First-principles data

Calculations on GdBaSi₄ [Immm] (+1% biaxial strain in the (010) plane) with PBEsol yield a volume of 22.0 Å³/atom.

With r2SCAN+rVV10, we obtain for Zr₃PbO₄Cl₆ [Fm3̄m] (at 12 GPa) a volume of 15.5 Å³/atom.

Calculations on Pb₆SeTe₅ [P2/m] with PET-MAD-S 1.6 (machine-learned potential) yield a volume of 34.2 Å³/atom.

With PBEsol, we obtain for SnCuNi₂ [F4̄3m] (at 6 GPa) a volume of 12.6 Å³/atom. Experiment gives SnCuNi2 (Fm-3m) at ambient pressure a volume of 13.05 Å³/atom (diffraction).

Calculations on Co₇Mo₃Ti₃ [R3m] (-1.5% biaxial strain in the (11-20) plane) with EAM (force field) yield a volume of 13.5 Å³/atom.

With PET-OMat-S (machine-learned potential), we obtain for Cu₆WTa [P4/mmm] a volume of 13.6 Å³/atom.

Calculations on AlIrCoTi [P4mm] with PBE yield a volume of 13.5 Å³/atom.

Calculations on titanium(IV) oxide-II [Pbcn] with PBE (remark: doubtful) yield a volume of 10.5 Å³/atom. In the lab, TiO2 (P42/mnm) shows a volume of 10.39 Å³/atom (diffraction).

With PET-OMAD-S (machine-learned potential), we obtain for antifluorite dilithium telluride [Fm3̄m] a volume of 22.3 Å³/atom. Measurements on Li2Te (Fm-3m) find a volume of 22.93 Å³/atom (diffraction).

Calculations on CuPt₂Co₆Fe₅ [P4mm] with PBEsol yield a volume of 11.6 Å³/atom.

Calculations on beta-trisilicon tetranitride (started as P63/m) with vdW-DF-cx yield a volume of 10.6 Å³/atom. Experiment gives Si3N4 (P63/m) a volume of 10.40 Å³/atom (295 K, diffraction).

Calculations on TaTiPb₂O₆ [Fm3̄m] (at 4 GPa) with MACE-MPA-0 (machine-learned potential) yield a volume of 12.9 Å³/atom.